## trigonal Hg3Zn3SeTe5 (space group #156), (0001) biaxial strain, ε = +1.5%
HSE06 results
calculated min. direct gap: 0.560 eV

## rhombohedral BaPb3 (space group #166)
r2SCAN results
unit cell dimension a: 7.389 angstrom
length of lattice vector c: 26.10 angstrom
ρ_calc: 9.189 g cm⁻³
mean distance to the closest neighbouring atom: 3.380 angstrom
minimum first-shell distance around Pb: 3.164 angstrom
maximum first-shell Pb–neighbour separation r_max: 4.226 angstrom
experiment: a = 7.287, c = 25.77 Å (hR9), density = 9.62 g/cm³ (Mg3In type, single crystal, X-ray density, single-crystal X-ray diffraction)

## B2 nickel monoaluminide
r2SCAN results
average volume per atom: 11.7 Å^3/atom
experiment: volume = 11.96 Å³/atom (diffraction)

## Cu2Sb (space group P4/nmm), -0.5% uniaxial strain along [110]
PBEsol results
calculated band gap: 0.00 eV
experiment: unstrained Cu2Sb (P4/nmm): band gap = 0 eV (a metal, no gap)